Benchmark for Cu2HgSnTe4 (I-42m)

Density: calculated: r²SCAN+rVV10 6.68 g/cm³; r2SCAN meta-GGA 6.56 g/cm³; HSEsol 6.78 g/cm³; HSE06 hybrid DFT 6.53 g/cm³; HSE06+D3 6.9 g/cm³; DFT (PBEsol) 6.74 g/cm³ | lab: 6.66 g/cm³ (tetragonal, directly measured density); 6.81 g/cm³ (tetragonal, calculated from lattice parameters, X-ray diffraction)
Lattice constant c: calculated: r2SCAN meta-GGA 12.37 Å | lab: 12.28 Å (tetragonal); 12.263 Å (stannite, 300 K)
Lattice thermal conductivity at 300 K: calculated: r²SCAN+rVV10 2.5 W/(m K); PET-OMAD-S (machine-learned potential) 2.168 W/(m K) | lab: 1.1 W/(m K) (thermal conductivity, 295 K, less the electrons' part, lattice part)